Simulation summary

When a sheet of 3R-molybdenum diselenide (R3m, No. 160) (3-layer-thick film) is calculated with PBE+D3(BJ) (remark: doubtful), the electron affinity is 4.09 eV.
We ran GGA-PBE on bcc indium(1 1 1) (9.7 Å slab) and found that its calculated band gap is 0.00 eV. In experiments on bulk In (phase not stated), the band gap is 0 eV (a metal, no gap).
We ran PBE+D4 on a neutral vacancy on the Ga sublattice (V_Ga) (site 4 of 4) in ordered GaSe0.25S0.75 (Pm, No. 6) (32-atom supercell, referenced to the pure elements) (remark: doubtful: it includes the strain energy of another functional's geometry) and found that its defect formation energy is 2.92 eV.
When neutral interstitial O (O_i) in LaO6Sc2Y (R3, No. 146) (30-atom host supercell) is calculated with GGA-PBEsol, the calculated widest gap near the Fermi level is 3.522 eV and the calculated gap between filled and empty levels is 3.522 eV.
When a neutral Ta-on-Sb antisite (Ta_Sb) in half-Heusler RuSbTa (24-atom host supercell) is calculated with HSE06@PBE, the calculated widest gap near the Fermi level is 0.886 eV and the calculated gap between filled and empty levels is 0.886 eV.
When a neutral H interstitial (H_i) in zinc-blende gallium nitride (F-43m, No. 216) (gallium-rich, 32 atoms/cell) is calculated with WC (remark: doubtful: it includes the strain energy of another functional's geometry), the defect formation energy is 2.48 eV.
When ordered In0.5Ga0.5P0.5Sb0.5 (Cm, No. 8) is calculated with HSE03 (remark: doubtful: the step to a band edge, which was taken from another method's bands, may not hold here), the calculated band gap is 0.00 eV.
When C2SiZr (P6_3mc, No. 186) is calculated with GGA-PBEsol, the volume is 13.1 Å³/atom.
When As3Cd4Rb (R-3m, No. 166) is calculated with GGA-PBEsol, the density of states within about 0.4 eV of the Fermi level is 0.081 states/eV per atom.
We ran DFT-LDA on ordered W0.5Mo0.5Si2(1 0 0) (C2/m, No. 12) (11.7 Å slab) and found that its surface energy is 2.79 J/m2.
When CoFe(0 1 0) (Cmmm, No. 65) (8.0 Å slab) is calculated with DFT-LDA, the density of states within about 0.2 eV of the Fermi level is 1.157 states/eV per atom, the spin polarisation near the Fermi level is -62.84 % and the largest spin moment on one atom is 2.711 μB.
We ran DFT-LDA on chromium silicon telluride (CrSiTe3) (R-3, No. 148) and found that its largest spin moment on one atom is 2.826 μB and its hole mass (harmonic mean over directions) is 0.988 m_e. In the lab, it shows an ordered moment of 2.8 μB (rhombohedral van der Waals layered, single crystal, for Cr, 2 K, isothermal magnetization).